{"compound": "Al₁₀NbTi₂W₃", "space_group": "No. 99", "method": "PET-MAD-S 1.6 (machine-learned potential)", "V/N [Å3/atom]": 15.4}
{"compound": "IrO₈Ru₃", "space_group": "No. 10", "system": "applied [100]–[001] shear of +4.5%", "method": "DFT-PBE", "average DOS within approximately ±0.4 eV of the Fermi level [states/eV per atom]": 0.608, "E_strained − E_unstrained [meV/atom]": 14.50, "stress in shear [GPa]": 9.633}
{"compound": "CoGe₂Mn₂Pd", "space_group": "No. 187", "method": "DFT-PBE", "remark": "doubtful: it includes the strain energy of another functional's geometry", "heat of formation [eV atom⁻¹]": -0.14}
{"compound": "MgAl2HfO6", "space_group": "Imm2", "method": "DFT-PBE", "V/N [Å3/atom]": 9.8}
{"compound": "CdS₆Te₂Zn₇", "space_group": "No. 156", "method": "DFT-r2SCAN", "calculated minimum direct band gap [eV]": 0.620}
{"compound": "zinc-blende Sn₀.₅Ge₀.₅", "method": "GFN1-xTB (tight binding)", "B_0 [GPa]": 65}
{"compound": "Sr2HfSnO6", "space_group": "I4/m", "method": "MACE-MPA-0 (machine-learned potential)", "min. optical phonon freq. at Γ (imag. as negative) [1/cm]": -75.14}
{"compound": "In₃Li₅O₄", "space_group": "No. 12", "method": "DFT-PBEsol", "average of the 2 shortest interatomic distances from the Li site [Å]": 1.866}
{"compound": "CaHfPd₁₀", "space_group": "No. 191", "method": "revTPSS", "average DOS within approximately ±0.4 eV of the Fermi level [states/eV per atom]": 0.743}
{"compound": "double perovskite Ba₂NbO₆Y", "system": "uniaxial strain ε = -4.5% along [111]", "method": "DFT-PBEsol", "E_strained − E_unstrained [meV/atom]": 17.79, "uniaxial normal stress (compression negative) [GPa]": -8.669}
{"compound": "Ag", "space_group": "Fm-3m", "system": "-1.5% uniaxial strain along [110]", "experiment": "unstrained Ag (Fm-3m): volume 17.06 Å³/atom (diffraction)", "method": "SCC-DFTB (tight binding)", "V/N [Å3/atom]": 19.2}
{"compound": "rock-salt TiN", "space_group": "Fm-3m", "experiment": "C44 163 GPa (cubic), Poisson's ratio 0.23 (298 K), longitudinal speed of sound 9.4 km/s (Brillouin scattering), transverse speed of sound 5.72 km/s (Brillouin scattering), Debye temperature 636 K (B1, calorimetric, computed per mole of metal atoms only, low-temperature specific heat)", "method": "AM05", "c44 [GPa]": 170.3, "Poisson's ratio (Voigt–Reuss–Hill average)": 0.226, "longitudinal wave velocity of the polycrystalline aggregate [km/s]": 10.13, "transverse sound velocity v_t of the polycrystalline aggregate [km/s]": 6.025, "θ_D from the mean sound velocity [K]": 945.3}
{"compound": "tetragonal O₃SrTi", "space_group": "No. 140", "system": "+1.5% isotropic strain within the (001) plane", "experiment": "unstrained O3SrTi (perovskite, I4/mcm): band gap 3.22 eV (single crystal, 8 K, photoluminescence)", "method": "DFT-PBE", "calculated VBM–CBM gap [eV]": 1.86}
{"compound": "chalcopyrite ZnSiP2", "space_group": "I-42d", "experiment": "electron mass 0.11 m_e (300 K, Hall effect)", "method": "RPBE", "remark": "doubtful", "m_e* [mₑ]": 0.35}
{"compound": "PtRh", "space_group": "No. 123", "system": "-1.6% isotropic strain within the (110) plane", "method": "DFT-PBEsol", "(110) out-of-plane strain [%]": 1.762}
{"compound": "Cl₆LuY", "space_group": "No. 5", "system": "uniaxial strain ε = +1% along [100]", "method": "rev-vdW-DF2", "remark": "doubtful: the pseudopotential, basis or grid may have caused an error", "min. optical phonon freq. at Γ (imag. as negative) [1/cm]": -29.22}
{"compound": "SrSi2", "space_group": "P4132", "system": "+1.5% biaxial strain in the (001) plane", "method": "SevenNet-0 (machine-learned potential)", "remark": "without LO-TO splitting", "maximum zone-center phonon frequency (no LO-TO splitting) [1/cm]": 327}
{"compound": "Cl₂Cu₃O₄Sr₂", "space_group": "No. 139", "experiment": "a = 5.457, c = 12.52 Å", "method": "DFT (LDA)", "lattice parameter a [Å]": 5.348, "c-axis length [Å]": 12.34, "density [g/cm³]": 4.713, "average nearest-neighbor distance ⟨d_NN⟩ [Å]": 2.214}
{"compound": "Cl₂NbP₂W", "space_group": "No. 187", "method": "DFT-PBEsol", "remark": "doubtful: the k-mesh, or the interpolation on it, may be too coarse", "average DOS within approximately ±0.2 eV of the Fermi level [states/eV per atom]": 0.543}
{"compound": "Pd₃Ta", "space_group": "No. 221", "method": "rev-vdW-DF2", "c44 [GPa]": 55.80, "Poisson's ratio (Voigt–Reuss–Hill average)": 0.381, "longitudinal wave velocity of the polycrystalline aggregate [km/s]": 4.675, "transverse sound velocity v_t of the polycrystalline aggregate [km/s]": 2.053, "θ_D from the mean sound velocity [K]": 277.3}
{"compound": "AgAsClIn", "space_group": "No. 156", "system": "-2% isotropic strain within the (0001) plane", "method": "PET-MAD-S 1.6 (machine-learned potential)", "E_strained − E_unstrained [meV/atom]": 5.489, "average in-plane stress (σ_xx + σ_yy)/2 (tensile > 0) [GPa]": -1.595}
{"compound": "Fe2PdNi", "space_group": "Pmm2", "method": "DFT-PBEsol", "magnetization M [μB/atom]": 1.60}
{"compound": "CGeSi₂", "space_group": "No. 156", "method": "r2SCAN+D3(BJ)", "average DOS within approximately ±0.4 eV of the Fermi level [states/eV per atom]": 0.176}
{"compound": "Li2O", "space_group": "Pn-3m", "method": "GW (G0W0 from PBE)", "calculated minimum direct band gap [eV]": 4.919}
{"compound": "SSeSn", "space_group": "No. 164", "system": "under 2 GPa", "method": "HSE06@PBE", "calculated minimum direct band gap [eV]": 1.559}
{"compound": "MoSe₆Te₂W₃", "space_group": "No. 156", "system": "+0.75% isotropic strain within the (0001) plane", "method": "MACE-MPA-0+D3(BJ) (machine-learned potential)", "V/N [Å3/atom]": 21.8}
{"compound": "Fe₃MnN", "space_group": "No. 123", "method": "PW91", "magnetization M [μB/atom]": 1.85}
{"compound": "B2 CoHf", "method": "DFT (LDA)", "remark": "not the ground state; doubtful", "magnetization M [μB/atom]": 0.00}
{"compound": "O₈Si₃Ti", "space_group": "No. 12", "method": "LDA+U", "calculated VBM–CBM gap [eV]": 2.09}
{"compound": "CuO", "space_group": "P42/mmc", "method": "DFT-r2SCAN", "average DOS within approximately ±0.2 eV of the Fermi level [states/eV per atom]": 0.538, "avg. Fermi velocity v_F [10⁵ m/s]": 3.072}
{"compound": "Al₂Cu₃Rh₃", "space_group": "No. 166", "method": "revPBE", "average DOS within approximately ±0.2 eV of the Fermi level [states/eV per atom]": 0.726}
{"compound": "GdPtHgMg", "space_group": "F-43m", "system": "at 4.5 GPa", "method": "DFT-r2SCAN", "magnetization M [μB/atom]": 1.82}